First-principles data

Crystal & Space group & System & Theory & Remark & Result & experiment \\
\hline
cubic PbZrO$_3$ & - & - & GGA-PBEsol & - & atomic volume 14 Å³ per atom & PbZrO3 (Pbam): volume = 14.27 Å³/atom (100 K, diffraction) \\
tetragonal lanthanum cobalt copper antimonide La$_2$CoCuSb$_4$ & #115 & (001) biaxial strain, ε = +1.5% & LDA & - & D(E) averaged from about 0.2 eV below to about 0.2 eV above E$_F$ 0.733 states/eV per atom; spin polarisation near the Fermi level -18.18 % & - \\
monoclinic WGeSiO$_6$ & #3 & - & GGA-PBE & - & lattice constant a 4.688 Å; unit cell dimension b 6.453 Å; unit-cell parameter c 5.338 Å; density 4.266 g/cm³; average nearest-neighbor distance 1.705 Å; ∠(a, c) of the conventional cell 113.5 ° & - \\
trigonal titanium oxide TiO$_2$ & #152 & - & GGA-PBEsol & - & calculated lowest direct bandgap 3.515 eV & TiO2 (anatase, I41/amd): smallest direct gap = 3.5 eV \\
cubic barium hafnium zirconium oxide Ba$_2$HfZrO$_6$ & #225 & (001) biaxial strain, ε = -1% & GGA-PBEsol & - & effective mass of electrons 0.46 m_e & - \\
AuBr & P42/ncm & +1.6% biaxial strain in the (001) plane & SevenNet-0+D3(BJ) (machine-learned potential) & - & energy difference ΔE with respect to the unstrained lattice 1.344 meV/atom; mean in-plane stress σ$_∥$ (positive = tensile) 0.458 GPa & - \\
orthorhombic GeSi$_2$O$_6$ & #21 & uniaxially strained by +1.5% along [001] & rigid-ion Morse (force field) & - & energy difference ΔE with respect to the unstrained lattice 0.926 meV/atom; uniaxial stress (+ tensile, − compressive) 1.363 GPa & - \\
tetragonal cadmium sodium oxide CdNaO$_2$ & #123 & - & SevenNet-0 (machine-learned potential) & - & bulk modulus B 73 GPa & - \\
tetragonal Mn-Zn-Cu-In compound Mn$_2$ZnCuIn$_8$ & #89 & - & MACE-MPA-0 (machine-learned potential) & - & bulk modulus B 52 GPa & - \\
orthorhombic CuSbS$_2$ & #62 & uniaxially strained by +1% along [001] & RPBE & - & calculated band-gap energy 0.8 eV & unstrained CuSbS2 (Pnma): band gap = 1.5 eV \\
In2Ga2N3As & Pmm2 & +0.5% biaxial strain in the (100) plane & GFN1-xTB (tight binding) & - & energy difference ΔE with respect to the unstrained lattice 0.380 meV/atom; mean in-plane stress σ$_∥$ (positive = tensile) 0.722 GPa & - \\
10H-SiC & #156 & uniaxially strained by +3.6% along [1$\bar{1}$00] & TPSS & - & harmonic average of the effective mass of holes over crystal directions 0.694 m_e & unstrained SiC (4H, P63mc): hole mass = 1 m_e (density-of-states) \\
monoclinic indium gallium aluminum nitride InGa$_3$AlN$_5$ & #8 & - & SevenNet-l3i5+D3(BJ) (machine-learned potential) & - & atomic volume 12 Å³ per atom & - \\
orthorhombic ordered In$_{0.5}$Al$_{0.5}$As & #31 & cell parameters taken from GaAlAs$_2$ & GGA-PBE & - & minimum optical phonon frequency ω$_{min}$ at the Γ point (imaginary modes negative) 36.07 cm^-1 & - \\
Sn2HfS6 & P-3m1 & -3% biaxial strain in the (0001) plane & HSE06@PBE & - & calculated lowest direct bandgap 2.418 eV & - \\
orthorhombic Ti-Ta compound TiTa & #65 & - & GGA-PBEsol & - & atomic volume 17 Å³ per atom & - \\
tetragonal strontium barium zirconium oxide SrBaZr$_2$O$_6$ & #123 & - & r²SCAN & - & calculated lowest direct bandgap 4.114 eV & - \\
tetragonal lutetium niobium oxide LuNbO$_4$ & #115 & - & revPBE & - & harmonic average of the effective mass of holes over crystal directions 1.548 m_e & - \\
cubic Pt & #225 & - & LDA & - & bulk modulus B 307 GPa & bulk modulus = 278 GPa \\
α-NaS & P-62m & +3% uniaxial strain along [11-20] & GGA-PBE & doubtful: it includes the strain energy of another functional's geometry & energy difference ΔE with respect to the unstrained lattice 0.680 meV/atom & - \\
tetragonal YSi$_2$NbO$_8$ & #119 & - & MACE-MPA-0+D3(BJ) (machine-learned potential) & - & bulk modulus B 195 GPa & - \\
tetragonal lanthanum iron germanide LaFe$_2$Ge$_2$ & #139 & cell parameters taken from LaFe$_2$Si$_2$ & GGA-PBE & - & D(E) averaged from about 0.2 eV below to about 0.2 eV above E$_F$ 0.831 states/eV per atom; Drude plasma energy ħω_p averaged over directions 3.326 eV; in-plane Drude plasma frequency 2.549 eV; intraband plasma energy for polarisation parallel to the c axis 4.493 eV; product of resistivity and electron mean free path, averaged over directions 14.35 10⁻¹⁶ Ω m²; in-plane ρλ product 21.58 10⁻¹⁶ Ω m² & - \\
trigonal ordered WS$_{1.5}$Se$_{0.5}$ & #164 & (0001) biaxial strain, ε = +1.2% & PBE0@PBE & - & calculated band-gap energy 1.8 eV & - \\
rhombohedral copper scandium oxide CuScO$_2$ & #166 & cell parameters taken from CuInO$_2$ & r²SCAN & - & calculated lowest direct bandgap 2.521 eV & unstrained CuScO2 (3-layer polytype, R-3m): optical gap = 3.88 eV (powder, UV-vis absorption spectra) \\